Computed values

With DFT (PBEsol), we obtain for SrZrNi4P4 (space group C2/m) a lattice constant a of 10.08 Å, a lattice constant b of 3.810 Å, a lattice constant c of 7.677 Å, a density of 6.538 g/cm³, a mean distance to the nearest neighbour of 2.346 Å and a β of the conventional cell of 112.2 °. Calculations on PdAuBi8 (space group C222) with r2SCAN meta-GGA yield a lattice constant a of 6.668 Å, a lattice constant b of 12.86 Å, a lattice constant c of 6.825 Å, a density of 11.21 g/cm³, a mean distance to the nearest neighbour of 2.928 Å and a shortest distance from Au to its first shell of neighbours of 2.969 Å. With DFT (PBEsol), we obtain for CoFeGa4O8 (space group F-43m) (at 9 GPa) a lattice constant a of 8.237 Å, a density of 6.199 g/cm³, a mean distance to the nearest neighbour of 1.946 Å and a mean distance from the Co site to its 4 nearest neighbours of 1.934 Å. Calculations on FeGa2P3O12 (space group C2) with PBE+U yield a lattice constant a of 8.866 Å, a lattice constant b of 5.014 Å, a lattice constant c of 11.35 Å and a β of the conventional cell of 90.60 °. With PBE+U, we obtain for AgGeVO5 (space group C2/c) a lattice constant a of 6.677 Å, a lattice constant b of 9.019 Å, a lattice constant c of 7.177 Å and a β of the conventional cell of 114.5 °. Calculations on WMoO4 (space group Cmmm) with DFT (PBE) yield a lattice constant a of 7.012 Å, a lattice constant b of 7.044 Å, a lattice constant c of 2.719 Å, a density of 8.503 g/cm³, a mean distance to the nearest neighbour of 1.979 Å and a shortest distance from W to its first shell of neighbours of 1.958 Å. With DFT (PBE), we obtain for zeta′-Au5Sn a lattice constant a of 5.164 Å, a lattice constant c of 14.74 Å, a density of 16.15 g/cm³, a mean distance to the nearest neighbour of 2.944 Å, a shortest distance from Sn to its first shell of neighbours of 2.982 Å and a longest distance from Sn to its first shell of neighbours of 3.010 Å. Experimentally, it has a = 5.092, c = 14.333 Å (diffraction) and a density of 16300 kg/m³, or 16.3 g/cm³ (ζ'). With DFT (PBE), we obtain for rubidium germanium iodide (RbGeI3) (space group Pm-3m) (at p = 1.5 GPa) a lattice constant a of 5.845 Å, a density of 4.480 g/cm³, a mean distance to the nearest neighbour of 3.165 Å, a shortest distance from Ge to its first shell of neighbours of 2.923 Å, a longest distance from Ge to its first shell of neighbours of 2.923 Å and a change in volume of -6.799 %. In experiments on RbGeI3 (Pm-3m) at ambient pressure, a = 5.994 Å (diffraction). Calculations on TaNbCN (space group Pmm2) (+3% uniaxial strain along [010]) with r2SCAN meta-GGA yield a lattice constant a of 2.856 Å, a lattice constant b of 3.097 Å, a lattice constant c of 5.131 Å, a density of 10.97 g/cm³, a mean distance to the nearest neighbour of 2.237 Å and a shortest distance from Nb to its first shell of neighbours of 2.233 Å. With DFT (PBE), we obtain for GaAl6PAs6 (space group Imm2) a lattice constant a of 4.036 Å, a lattice constant b of 4.036 Å, a lattice constant c of 39.84 Å, a density of 3.645 g/cm³ and a mean distance to the nearest neighbour of 2.464 Å. Calculations on HfZr2O6 (space group Immm) (at p = 7.5 GPa) with DFT-LDA yield a lattice constant a of 3.518 Å, a lattice constant b of 4.975 Å, a lattice constant c of 10.55 Å, a density of 8.218 g/cm³, a mean distance to the nearest neighbour of 2.146 Å and a shortest distance from Hf to its first shell of neighbours of 2.142 Å. With DFT (PBEsol), we obtain for Hf2WTiO8 (space group Cmm2) a lattice constant a of 6.675 Å, a lattice constant b of 6.751 Å, a lattice constant c of 6.187 Å, a density of 8.537 g/cm³, a mean distance to the nearest neighbour of 1.998 Å and a shortest distance from Hf to its first shell of neighbours of 2.048 Å.